Calculated properties

TaMo7 (space group P4/mmm) / vdW-DF-cx / DOS within ~0.2 eV of EF: 0.534 states/eV per atom
Si3CSn2 (space group Imm2), +0.75% biaxial strain in the (100) plane / hybrid DFT (HSE06) / calculated band gap: 0.00 eV
LiZnPO4 (space group I-4) / MACE-MPA-0 (machine-learned potential) / volume per atom: 12.5 Å³/atom; vs observed: LiZnPO4 (Cc): volume = 12.02 Å³/atom (diffraction)
In3AlGa2Sb6 (space group P31m) / hybrid DFT (HSE06) / volume per atom: 32.0 Å³/atom
HgTe (space group P3221), -1% biaxial strain in the (11-20) plane / AM05 / calculated band gap: 0.17 eV; vs observed: unstrained HgTe (F-43m): band gap = 0 eV (a semimetal, at an unstated temperature)
YBiS2Se (space group P2/m) / r2SCAN+D3(BJ) / highest Γ-point phonon frequency of the simulation cell: 272.4 cm^-1 / mixing enthalpy with respect to R-3m Bi2S2Se and R-3m Y2S2Se: 7.217 meV atom⁻¹
CaO2 (space group C2/c), -1.5% biaxial strain in the (001) plane / evGW@r2SCAN / calculated band gap: 7.42 eV
Ag2CuAl3 (space group P-3m1) / PET-OMat-S (machine-learned potential) (remark: without LO-TO splitting) / highest optical phonon frequency at Γ: 256 cm^-1
Mg2ScZn6 (space group P6/mmm) / hybrid DFT (HSE06) / DOS within ~0.2 eV of EF: 0.414 states/eV per atom
TiPtAl (space group P63/mmc), +2.4% uniaxial strain along [11-20] / r2SCAN-L / DOS within ~0.2 eV of EF: 0.667 states/eV per atom
Na6OTe2 (space group Fm-3m) / DFT (PBEsol) / Poisson's ratio (Voigt–Reuss–Hill average): 0.264 / longitudinal sound velocity vl (polycrystalline): 3.371 km s⁻¹ / S-wave velocity of the polycrystalline material: 1.909 km s⁻¹ / Debye temperature (elastic): 217.6 K
RhCu2Al2 (space group Cm) / DFT (r2SCAN) / Rh-site bond length averaged over the 12 nearest neighbours: 2.650 Å
SnSi3Ge6 (space group Cm), at 8 GPa / hybrid DFT (HSE06) / calculated band gap: 0.76 eV
HfCuZn4 (space group P6/mmm), on the lattice of HfPdZn4 / DFT-LDA / DOS within ~0.2 eV of EF: 0.409 states/eV per atom
GdFe2Si2 (space group I4/mmm) / hybrid DFT (HSE06) (remark: doubtful) / calculated band gap: 0.00 eV
NiPt (space group R-3m), +1.5% biaxial strain in the (10-10) plane / EAM (force field) / minimum optical phonon frequency ω_min at the Γ point (imaginary modes negative): 100.7 cm^-1
MgSiF6 (space group Fm-3m) / r2SCAN+rVV10+SOC / calculated band gap: 8.49 eV
CaInGe (space group P3m1) / PET-OMAD-S (machine-learned potential) / E_f: -0.41 eV atom⁻¹
Mn2W (space group C2/m) / DFT-LDA / net magnetic moment μ: 0.70 μ_B/atom
YVSe4 (space group I41/a) / PBE0-1/3+SOC / volume per atom: 24.8 Å³/atom
NaAgS (space group P63/mmc) / DFT-LDA / minimum optical phonon frequency ω_min at the Γ point (imaginary modes negative): 36.20 cm^-1
Al4TiSnO10 (space group Amm2) / hybrid DFT (HSE06) / calculated band gap: 5.13 eV
Cd4Bi2O (space group I4/mmm) / DFT (r2SCAN) / volume per atom: 23.8 Å³/atom
Fr2Li2ZnCuPo4 (space group C222) / DFT (r2SCAN) / E_f: -0.71 eV atom⁻¹
AgRhSe2 (space group R3m) / DFT-LDA (remark: doubtful: it includes the strain energy of another functional's geometry) / E_f: -0.20 eV atom⁻¹
MgZnO2 (space group P-3m1), at 20 GPa / hybrid DFT (HSE06) / calculated band gap: 4.31 eV; vs observed: MgZnO2 (alloy, P63mc): band gap = 4.5 eV (film)
ZrRhPtPd (space group Pmmm) / optB88-vdW / volume per atom: 16.1 Å³/atom
SnC (space group P3m1), +1.6% biaxial strain in the (0001) plane / DFT (r2SCAN) / volume per atom: 16.5 Å³/atom
La2NiGa (space group R3m) / hybrid DFT (HSE06) (remark: doubtful: it relaxed to a cell whose proportions differ from the given one's by over 8%) / E_f: -0.44 eV atom⁻¹
Ti3Cu4 (space group I4/mmm), +1% biaxial strain in the (001) plane / PBEsol+DMFT / calculated band gap: 0.00 eV
HfNb2Al (space group P4/mmm) / DFT (PBEsol) / E_f: -0.11 eV atom⁻¹
In5Ga2P5As2 (space group R3m) / PET-OMat-S (machine-learned potential) / volume per atom: 25.7 Å³/atom